Simulation summary

Co5Al7 in Amm2, +1.5% shear strain between [100] and [010] by PBEsol → computed bandgap 0.00 eV
HfRh5Ni2 in I4/mmm by r2SCAN → computed bandgap 0.00 eV
ordered In0.75Ga0.25As0.75Sb0.25 in Amm2, in the In3GaP3Sb lattice by HSE06 → computed bandgap 0.77 eV
C8H5ClN4 in P-1, at a pressure of 3 GPa by HISS → computed bandgap 3.62 eV
NdMgPO in R-3m by HSE06 → computed bandgap 2.57 eV
YSF in P4/nmm, on the lattice of NdSF by LDA (VWN) → computed bandgap 1.32 eV
Ti2PtNiCu2Al2 in P-4m2 by r2SCAN → computed bandgap 0.00 eV
NbMo2Pt2Si6 in Cm by r2SCAN → computed bandgap 0.00 eV
HfZr2Ru4Ge2Si2 in Immm, in the HfZr2Ni4Ge2Si2 lattice by SOGGA → computed bandgap 0.00 eV
TaRu4NiAl2 in R-3m by HSE06 → computed bandgap 0.00 eV
ordered ZnSe0.5Te0.5 in R3m, R3m ordered phase, 12% dissimilar pairs by r2SCAN → computed bandgap 0.93 eV; vs experiment: ZnSe0.5Te0.5 (alloy, F-43m): band gap = 2.3 eV
In5Sb3S3 in Pmm2 by B1WC → computed bandgap 0.61 eV
Y3AlO6 in R-3, at a pressure of 9 GPa by LDA → computed bandgap 4.64 eV
CmO2 in Fm-3m by HSE06 (remark: doubtful) → computed bandgap 0.00 eV
Pd2CuGa in P4/mmm, +0.8% biaxial strain parallel to (001) by LDA → computed bandgap 0.00 eV
SrAuS2 in C2/m by r2SCAN → computed bandgap 0.83 eV
ordered Zr0.8Ti0.2Mg in P4/mmm, biaxially strained by +2% in the (001) plane, cell otherwise fixed by HSE06 → computed bandgap 0.00 eV
V2PdLi in P4/mmm by HSEsol → computed bandgap 0.00 eV
In6N4PAs in P3m1 by N12 → computed bandgap 0.00 eV
Zn3P2O8 in P-1, uniaxial [010] strain of -0.75% by PBEsol+D3(BJ) → computed bandgap 3.45 eV
Cs3ScF6 in Fm-3m by HSE06+SOC → computed bandgap 8.28 eV
Cs2LiRhF6 in Fm-3m, in the Rb2LiRhF6 lattice by MGGAC → computed bandgap 3.24 eV
BaNb2O6 in Pmma, biaxially strained by +2.4% in the (001) plane, cell otherwise fixed by HSE06 → computed bandgap 3.07 eV; vs experiment: unstrained BaNb2O6 (C2221): band gap = 3.84 eV (powder, diffuse reflectance)
Pb3Sn3S2Te4 in P4mm by r2SCAN → computed bandgap 0.00 eV
Au2HPSe4 in P1 by evGW@r2SCAN → computed bandgap 2.82 eV
Zn5HgSe3Te3 in P3m1, shear strain of +4.5% between the [11-20] and [1-100] directions by HSE06 → computed bandgap 1.05 eV
ordered AgCNTe0.75S0.25 in Pm, +3% biaxial strain parallel to (001) by Hartree-Fock → computed bandgap 8.54 eV
Ti4GaC2O in P-6m2 by HSE06 → computed bandgap 0.00 eV
Mg3WN4 in C2/m, biaxially strained by +1% in the (001) plane, cell otherwise fixed by r2SCAN → computed bandgap 2.33 eV
ordered MgSn0.5Ge0.5S3 in R3 by HSE06+D3(BJ) → computed bandgap 2.12 eV
Sn2Ge2SeTe3 in Pm, +1.6% uniaxial strain along [010], other dimensions held by r2SCAN0 → computed bandgap 1.57 eV
Cu2VTe3Se in Cm by HSE06+D3(BJ) → computed bandgap 0.00 eV